Formula; Space group; System; Functional; Remark; Result; expt.
L10 NiZn; -; (100) slab, nonmagnetic calculation; r²SCAN; -; surface energy 2.03 J/m2; -
MnFe₆Sn; Cmmm; -; r²SCAN; -; volume 13.4 Å³/atom; -
rocksalt strontium monoxide; Fm3̄m; -; r2SCAN+rVV10; -; volume 17.0 Å³/atom; volume 17.19 Å³/atom (298 K, diffraction)
B2 YIn; -; -; r2SCAN with the coupling to phonons; -; Sommerfeld coefficient γ in r2SCAN, with any correction for spin-orbit coupling 2.70 mJ/(mol K²); -
ZnV₃O₈; Iba2; -; r2SCAN+U; without LO-TO splitting; highest zone-center phonon 1015 cm-1; -
Ag₂SnSe₂S; Cmc2₁; -; r2SCAN+rVV10, from the elastic constants; -; "longitudinal sound speed of a polycrystal 3.34 km/s; shear sound speed of a polycrystal 1.41 km/s; Debye temperature from the elastic constants 158 K"; -
Sc2MoO6; P321; -; r2SCAN+U; -; "density 4.47 g/cm³; energy above competing phases 30 meV/atom"; -
AuSbTe; C2/c; -; r2SCAN+rVV10; -; bulk modulus 38 GPa; -
LaBiSe3; Cmcm; -; Boltzmann equation in r2SCAN+rVV10; -; "share of the lattice thermal conductivity that is tunnelling between modes at 300 K by the Boltzmann equation in r2SCAN 17.64 %; ratio of the best direction's lattice thermal conductivity to the worst's at 300 K by the Boltzmann equation in r2SCAN 1.69; lattice thermal conductivity in its worst direction at 300 K by the Boltzmann equation in r2SCAN 0.93 W/(m K); mean width of the phonons, as a share of their frequency, at 300 K by the Boltzmann equation in r2SCAN 4.35 %; mean lattice thermal conductivity at 300 K by the Boltzmann equation in r2SCAN 1.15 W/(m K)"; -
KDyCu6O8; Pm-3; -; r2SCAN+U; 4f moments left out; magnetic moment 0.00 μB/atom; -
Be₂Si₂Sb₃P; C2; -; r²SCAN; -; calculated least direct gap 0.97 eV; -
1T-zirconium(IV) telluride; -; -; r2SCAN+rVV10; -; volume 31.1 Å³/atom; -
chalcopyrite BeSnP₂; -; -; r2SCAN's bands fitted to HSE06's (with spin-orbit coupling); -; band gap of the bands used, in HSE06 with spin-orbit coupling 1.51 eV; -
Pr₃Si₂S₈I; C2/c; -; r2SCAN+rVV10; -; formation energy -1.71 eV/atom; -
Er₂Ru₃Si₅; Ibam; -; r²SCAN; -; formation energy -0.89 eV/atom; -
Sc₄Al₄O₁₁; P1; -; r²SCAN; -; volume 9.7 Å³/atom; -